GaAl₂PSb₂ in P3m1, No. 156
functional: GGA-PBEsol
incompressibility: 61 GPa

HfZr₂C₃ in I4/mmm, No. 139
functional: PET-OMAD-S (machine-learned potential)
ΔEf: -0.96 eV/atom

tetragonal GeO₂, under biaxial strain of +1% in the (001) plane
functional: GGA-PBEsol
Voigt–Reuss–Hill shear modulus: 128.9 GPa
isotropic Young's modulus in the Voigt–Reuss–Hill (VRH) scheme: 320.8 GPa
c11: 265.8 GPa
c12: 143.1 GPa
c13: 155.0 GPa
experiment: unstrained GeO2 (P42/mnm): C11 = 337.2 GPa (single crystal, ultrasonics), C13 = 187.4 GPa (single crystal, ultrasonics); unstrained GeO2 (rutile structure, P42/mnm): C12 = 188.2 GPa (298 K); unstrained GeO2 (tetragonal, P42/mnm): shear modulus = 150 GPa, Young's modulus = 378 GPa

zinc-blende AlP in F-43m, No. 216, under biaxial strain of -0.8% in the (110) plane
functional: WC
remark: without LO-TO splitting
ω_max(Γ): 442 cm^-1
experiment: unstrained AlP (F-43m): zone-centre TO phonon = 54.6 meV (300 K)